Crystal; Space group; Case; Functional; Theoretical Eg [eV]; lab value
CdZn4Te5; Cm; (010) surface, 8.7 Å film; sX-LDA; 2.28; -
BeP2; P21/c; (001) surface, 3.4 Å film; HSEsol; 1.44; -
HfTaSi; -; (001)-cut slab, about 7 Å thick (on the ordered crystal's own axes), with Ti for the outermost Hf; TM; 0.00; -
Mg4In4Sn; I4/mmm; (001) surface, 8.8 Å film; HSE; 0.00; -
Ti2AlC MAX phase; -; -; rMS-RPBEl; 0.00; band gap 0 eV (MAX phase, a metal, no gap)
La2YIn3Te6; C2/m; (010) surface, 20.0 Å film; LDA; 0.34; -
Ru3Rh; Imm2; (100) surface, 5.4 Å film; HSE; 0.00; -
ZrNiCuAl; F-43m; (110) surface, 8.6 Å film; HSE; 0.00; -
SnGe3Se3Te; R3m; (11-20) surface, 8.1 Å film; LDA; 0.76; -
InGa2S2Se; Cm; -; M06-SX; 2.22; -
HoTl3; Pm-3m; (111) surface, 5.4 Å film; GGA-PBEsol; 0.00; -
MgPb2Sn2Se5; Imm2; (100) surface, 8.3 Å film; HSEsol; 1.47; -
Cu2GeSe3; Cmc21; -; HISS; 1.32; Cu2GeSe3 (monoclinic): band gap 0.78 eV
MgSc2Pd4Sn; R-3m; (11-20) surface, 11.4 Å film; HSE; 0.00; -
GaSe; C2/m; -; PBEsol+D3(BJ); 1.24; GaSe (layered hexagonal, P-6m2): band gap 2.12 eV (77 K)
Hf2InC; R3m; -; vdW-DF; 0.00; Hf2InC (211 MAX phase, P63/mmc): band gap 0 eV (a metal, no gap)
Fr2HgF2Cl2; I4/mmm; -; r2SCAN+rVV10+SOC; 2.67; -
YHOS; P21/m; -; HISS; 4.18; -
LaYGa2Al2; P-3m1; -; OFR2; 0.00; -
CaPd4In2; I4/mcm; -; GGA-PBEsol; 0.00; -
BaPdP; -; (11-20)-cut slab, about 8 Å thick (on the ordered crystal's own axes), with Ca for the outermost Ba; HISS; 0.22; -
V; -; (111) film, about 8 Å thick, with W for the outermost V; LDA; 0.00; -
SrSeO3; Pnma; (100) surface, 18.7 Å film; GGA-PBEsol; 3.61; -
SrZn2; P63/mmc; (11-20) surface, 8.7 Å film; GAM; 0.00; -